Simulation summary

* C4H6S4 in P2_1/c, No. 14: r2SCAN+D3(BJ) cell parameter a 3.863 Å, b lattice parameter 11.51 Å, c-axis length 8.033 Å, mass density 1.716 g/cm^3, average nearest-neighbour interatomic distance 1.318 Å, cell angle beta (conventional cell) 98.65 °; vs measured: a = 3.986, b = 11.753, c = 8.154 Å (293 K, diffraction, on the paper's own axes)
* V2Co3NiSi6 in R3m, No. 160: r²SCAN cell parameter a 3.781 Å, c-axis length 37.72 Å, mass density 5.395 g/cm^3, average nearest-neighbour interatomic distance 2.300 Å
* In5Ga2PSb6 in R3m, No. 160: r²SCAN cell parameter a 4.488 Å, c-axis length 77.03 Å, mass density 5.468 g/cm^3, average nearest-neighbour interatomic distance 2.699 Å, shortest bond length from In to its first coordination sphere 2.685 Å, maximum distance from In to its first-shell neighbors 2.846 Å
* krypton in Fm-3m, No. 225, at p = 4 GPa: HSE06+D3 cell parameter a 5.116 Å, mass density 4.156 g/cm^3, average nearest-neighbour interatomic distance 3.618 Å, shortest bond length from Kr to its first coordination sphere 3.618 Å, maximum distance from Kr to its first-shell neighbors 3.618 Å, relative change in volume ΔV/V_0 -38.61 %; vs measured: Kr (fcc, Fm-3m) at ambient pressure: a = 5.72 Å (58 K); Kr (solid, Fm-3m) at ambient pressure: density 2.79 g/cm³
* ZrNiGe in P4/nmm: r²SCAN cell parameter a 3.841 Å, c-axis length 6.418 Å, mass density 7.804 g/cm^3, average nearest-neighbour interatomic distance 2.556 Å, shortest bond length from Ge to its first coordination sphere 2.448 Å, maximum distance from Ge to its first-shell neighbors 2.828 Å
* CoPtAl2 in P2_1, No. 4, uniaxial [100] strain of -0.75%: GGA-PBEsol cell parameter a 4.679 Å, b lattice parameter 4.759 Å, c-axis length 4.736 Å, mass density 9.700 g/cm^3, average nearest-neighbour interatomic distance 2.428 Å, shortest bond length from Co to its first coordination sphere 2.407 Å
* Zr8OsRu in P-1, No. 2, uniaxial [001] strain of +1.6%: r²SCAN cell parameter a 5.822 Å, b lattice parameter 5.822 Å, c-axis length 6.728 Å, mass density 8.111 g/cm^3, average nearest-neighbour interatomic distance 2.830 Å, shortest bond length from Os to its first coordination sphere 2.827 Å
* PbSn4ZnSe6 in P2/m: r²SCAN cell parameter a 7.339 Å, b lattice parameter 4.258 Å, c-axis length 10.25 Å, mass density 6.334 g/cm^3, average nearest-neighbour interatomic distance 2.795 Å, cell angle beta (conventional cell) 91.23 °
* C7H5Br2NO2 in P-1, No. 2, at p = 1 GPa: r2SCAN+D3(BJ) cell parameter a 4.149 Å, b lattice parameter 8.573 Å, c-axis length 11.46 Å, mass density 2.559 g/cm^3, average nearest-neighbour interatomic distance 1.237 Å, shortest bond length from O to its first coordination sphere 0.978 Å; vs measured: C7H5Br2NO2 (P-1): a = 4.259, b = 8.674, c = 12.083 Å (single crystal, 293 K, single-crystal X-ray diffraction, on the paper's own axes)
* MgSnBi2 in I-42d, No. 122, at p = 3 GPa: r²SCAN cell parameter a 6.562 Å, c-axis length 12.99 Å, mass density 6.662 g/cm^3, average nearest-neighbour interatomic distance 2.816 Å, shortest bond length from Mg to its first coordination sphere 2.801 Å, maximum distance from Mg to its first-shell neighbors 2.801 Å
* Li2CaAg2As2 in R-3m, No. 166: r²SCAN cell parameter a 4.445 Å, c-axis length 23.07 Å, mass density 5.293 g/cm^3, average nearest-neighbour interatomic distance 2.688 Å
* HfZrSi2C4 in P3m1, No. 156, under biaxial strain of +1.5% in the (0001) plane: r²SCAN cell parameter a 3.377 Å, c-axis length 10.93 Å, mass density 5.752 g/cm^3, average nearest-neighbour interatomic distance 1.983 Å, shortest bond length from Zr to its first coordination sphere 2.118 Å, maximum distance from Zr to its first-shell neighbors 2.217 Å
* 1T-ZrTe2 in P-3m1, +2% uniaxial strain along [11-20]: r2SCAN+D3(BJ) cell parameter a 3.992 Å, c-axis length 6.672 Å, mass density 6.176 g/cm^3, average nearest-neighbour interatomic distance 2.899 Å, shortest bond length from Te to its first coordination sphere 2.899 Å, maximum distance from Te to its first-shell neighbors 2.913 Å; vs measured: unstrained ZrTe2 (P-3m1): density 6.38 g/cm³; unstrained ZrTe2 (octahedral, P-3m1): a = 3.95, c = 6.63 Å (metal-rich sample)
* Hf5Te4 in I4/m, -0.5% biaxial strain in the (001) plane: r²SCAN cell parameter a 10.65 Å, c-axis length 3.807 Å, mass density 10.79 g/cm^3, average nearest-neighbour interatomic distance 2.921 Å, shortest bond length from Te to its first coordination sphere 2.901 Å, maximum distance from Te to its first-shell neighbors 3.078 Å
* ordered In0.5Al0.5P in P-4m2, No. 115, uniaxial [001] strain of +2%: GGA-PBEsol cell parameter a 3.980 Å, c-axis length 5.782 Å, mass density 3.694 g/cm^3, average nearest-neighbour interatomic distance 2.426 Å, shortest bond length from P to its first coordination sphere 2.390 Å, maximum distance from P to its first-shell neighbors 2.534 Å
* Zr2CoSi2 in C2/m, No. 12, uniaxial [001] strain of +0.75%: r²SCAN cell parameter a 9.921 Å, b lattice parameter 3.862 Å, c-axis length 9.510 Å, mass density 6.195 g/cm^3, average nearest-neighbour interatomic distance 2.467 Å, shortest bond length from Co to its first coordination sphere 2.253 Å